First-principles data

According to PET-OMAD-S (machine-learned potential), orthorhombic C3Si5 in Amm2, orthorhombic (remark: without LO-TO splitting) has a top zone-centre optical mode of 829 cm⁻¹. At the GGA-PBEsol level, rhombohedral BiBa2SbO6 (+0.8% biaxial strain in the (10-10) plane) shows a lattice parameter c of 14.74 Å, a density of 7.470 g/cc, a mean NN distance of 2.176 Å, a distance from bismuth to the closest atom in its first coordination shell of 2.314 Å, a longest Bi–X distance (X = first-shell neighbor) of 2.320 Å and an out-of-plane strain ε⊥ for the (10-10) orientation of -1.329 %. Measurements on unstrained BiBa2SbO6 (R-3) find a = 6.057, c = 14.781 Å (diffraction). At the GGA-PBE level, monoclinic SrBa3O2Br4 in Cm, monoclinic (on the lattice of Ba3SrO2I4) shows a mean NN distance of 2.840 Å and an average Br-site bond length (first coordination sphere) of 3.776 Å. At the LDA level, tetragonal ZnPdNi3Co3 in P4mm, tetragonal (-1.5% biaxial strain in the (110) plane) shows a net magnetization of 0.85 μ_B/atom.